## trigonal BaV2PdO8 (space group P-3)
vdW-DF2 results
ΘD (elastic): 343.3 K

## orthorhombic Zr3PdPt2Zn3In3 (space group Imm2)
PET-OMAD-S (machine-learned potential) results
cell volume per atom: 17.5 Å³ per atom

## CoGe2Al6 (space group P-62m)
PBEsol results
elastic stiffness c33: 179.3 GPa
elastic stiffness c44: 52.55 GPa
VRH Poisson's ratio: 0.233
longitudinal acoustic velocity (polycrystalline average): 6.437 km/s
vt (polycrystal): 3.796 km/s
ΘD (elastic): 500.2 K

## tetragonal SrPbP (space group P4/nmm)
PBEsol results
ρ: 6.202 g cm⁻³
nearest-neighbor distance averaged over all atoms: 2.698 Å
unit cell dimension a: 4.377 Å
c-axis lattice parameter: 9.108 Å
mean first-shell distance at the Pb site: 2.546 Å

## rhombohedral Pb2ZnSnTe4 (space group R-3m)
HSE06 results
cell volume per atom: 31.0 Å³ per atom

## 1T-hafnium diselenide (space group P-3m1), +1.6% uniaxial strain along [1-100], other dimensions held
rVV10 results
strain energy per atom: 2.268 meV atom⁻¹
uniaxial normal stress (compression negative): 1.741 GPa

## alpha-vanadium(V) oxide, +1.5% shear strain between [010] and [100]
MACE-MPA-0 (machine-learned potential) results
remark: doubtful: it relaxed to a cell whose proportions differ from the given one's by over 8%
strain energy per atom: 0.388 meV atom⁻¹
shear stress component: 0.577 GPa

## rhombohedral AlCoF6 (space group R-3)
PBEsol+SOC results
D(E) averaged from about 0.2 eV below to about 0.2 eV above EF: 0.776 states/eV per atom
maximum atom-resolved spin moment: 3.120 μ_B
magnitude of the largest atomic orbital magnetic moment: 0.259 μ_B

## tetragonal La2AgCu (space group P4/mmm)
PBEsol results
elastic stiffness c13: 50.43 GPa
elastic stiffness c33: 62.06 GPa
elastic stiffness c44: 25.41 GPa
direction-averaged Drude plasma frequency: 4.615 eV
basal-plane Drude plasma energy ħω_p: 4.776 eV
intraband plasma energy for polarisation parallel to the c axis: 4.276 eV

## hexagonal SnSTe (space group P6_3mc), +1% uniaxial strain along [1-100]
rVV10 results
lowest zone-center optical phonon frequency (negative if imaginary): 24.62 1/cm

## tetragonal MgPtGa3 (space group I4mm)
PET-OMAD-S (machine-learned potential) results
heat of formation: -0.44 eV/atom

## tetragonal YZrTi2P2 (space group I4mm)
HSE12s results
calculated Eg: 0.00 eV

## V6RuMo (space group Amm2)
MACE-MPA-0 (machine-learned potential) results
remark: without LO-TO splitting
maximum zone-center phonon frequency (no LO-TO splitting): 282 1/cm

## alpha-tungsten diphosphide, -3% uniaxial strain along [100]
PBEsol results
cell volume per atom: 14.2 Å³ per atom
lab value: unstrained WP2 (C2/m): volume = 14.60 Å³/atom (diffraction)

## Ca2Mg3CdSb4 (space group Cm)
PET-OMAD-S (machine-learned potential) results
cell volume per atom: 27.7 Å³ per atom

## D022 NbPd3 (space group I4/mmm)
HSE06 results
D(E) averaged from about 0.2 eV below to about 0.2 eV above EF: 0.336 states/eV per atom
mean Fermi velocity ⟨vF⟩: 5.928 10⁵ m/s